## GeSi₅ [P-6m2]
r2SCAN+rVV10 results
calculated width of the largest electronic gap close to EF: 0.545 eV
calculated E_gap (HOMO-LUMO): 0.545 eV

## LuAlNb₂O₈ [P1], neutral native O interstitial (Oᵢ), periodic cell with 36 atoms
DFT-HSE06 results
calculated width of the largest electronic gap close to EF: 4.590 eV
calculated E_gap (HOMO-LUMO): 4.590 eV

## NaCd2InS4 [I-42m]
DFT-PBEsol results
calculated width of the largest electronic gap close to EF: 1.434 eV
calculated E_gap (HOMO-LUMO): 1.434 eV

## SnZrBr₆ [R-3], Se incorporated on the Br sublattice (SeBr), substitution level 1/24
DFT-HSE06 results
calculated width of the largest electronic gap close to EF: 1.191 eV
calculated E_gap (HOMO-LUMO): 0.894 eV
total spin magnetic moment of the cell: 1 μB
maximum spin magnetic moment on a single atom: 0.297 μB

## SrCa₃Hf₄O₁₂ [Pm], S incorporated on the O sublattice (SO) (site 4 of 8), substitution level 1/24
DFT-HSE06 results
calculated width of the largest electronic gap close to EF: 5.317 eV
calculated E_gap (HOMO-LUMO): 5.317 eV

## Al4P3As [P-4m2], Sn substituting for Al (next to 4 P), 1 in 16
DFT-r2SCAN results
calculated width of the largest electronic gap close to EF: 1.652 eV
calculated E_gap (HOMO-LUMO): 0.000 eV

## CdSiP₂ chalcopyrite
DFT-HSE06 results
calculated width of the largest electronic gap close to EF: 2.015 eV
calculated E_gap (HOMO-LUMO): 2.015 eV
experiment: band gap = 2.2 eV

## Ga₂SSe₂ [I4₁md]
AM05 results
calculated width of the largest electronic gap close to EF: 1.942 eV
calculated E_gap (HOMO-LUMO): 1.942 eV

## Mg3Cd3S4Te2 [Cm], Li substituting for Mg (site 1 of 3), 1 in 9
DFT-PBEsol results
calculated width of the largest electronic gap close to EF: 0.891 eV
calculated E_gap (HOMO-LUMO): 0.000 eV

## MnBiVO5 [P-1], W substituting for V, 1 in 4
DFT-HSE06 results
calculated width of the largest electronic gap close to EF: 2.307 eV
calculated E_gap (HOMO-LUMO): 2.307 eV
total spin magnetic moment of the cell: 1 μB
maximum spin magnetic moment on a single atom: 4.395 μB
experiment: undoped MnBiVO5 (P-1): band gap = 1.8 eV (powder, diffuse reflectance)

## SiO₂ [Pnnm], N incorporated on the O sublattice (NO) (site 1 of 3), N doping level: 3.12%
DFT-HSE06 results
calculated width of the largest electronic gap close to EF: 3.383 eV
calculated E_gap (HOMO-LUMO): 2.963 eV
total spin magnetic moment of the cell: 1 μB
maximum spin magnetic moment on a single atom: 0.612 μB
experiment: undoped SiO2 (amorphous, fused silica): band gap = 9.0 eV (298 K)

## KH₂CoPO₅ [Pmn2₁], Ge incorporated on the P sublattice (GeP), substitution level 1/4
DFT-r2SCAN results
remark: doubtful
calculated width of the largest electronic gap close to EF: 1.148 eV
calculated E_gap (HOMO-LUMO): 0.048 eV

## Mg2PN3 [Cmc21], Ag substituting for Mg, 1 in 16
RS-DDH results
calculated width of the largest electronic gap close to EF: 3.420 eV
calculated E_gap (HOMO-LUMO): 1.657 eV
total spin magnetic moment of the cell: 1 μB
maximum spin magnetic moment on a single atom: 0.297 μB
experiment: undoped Mg2PN3 (Cmc21): optical gap = 5.0 eV (at an unstated temperature, by diffuse reflectance spectroscopy)

## Pb₈Sn₄S₉BrSe₂ [Cm], dopants close together
DFT-HSE06 results
calculated width of the largest electronic gap close to EF: 0.224 eV
calculated E_gap (HOMO-LUMO): 0.000 eV

## YGa₂AlN₄ [Pmm2], S incorporated on the N sublattice (SN) (next to 2 Al and 2 Ga), S doping level: 12.5%
r2SCAN+SOC results
calculated width of the largest electronic gap close to EF: 1.587 eV
calculated E_gap (HOMO-LUMO): 0.000 eV

## Ba₃CaRu₂O₉ [P6₃/mmc]
GW (G0W0@r2SCAN) results
remark: not the ground state; doubtful: a missing or small moment may come from starting with too little spin, or none
calculated width of the largest electronic gap close to EF: 1.724 eV
calculated E_gap (HOMO-LUMO): 1.724 eV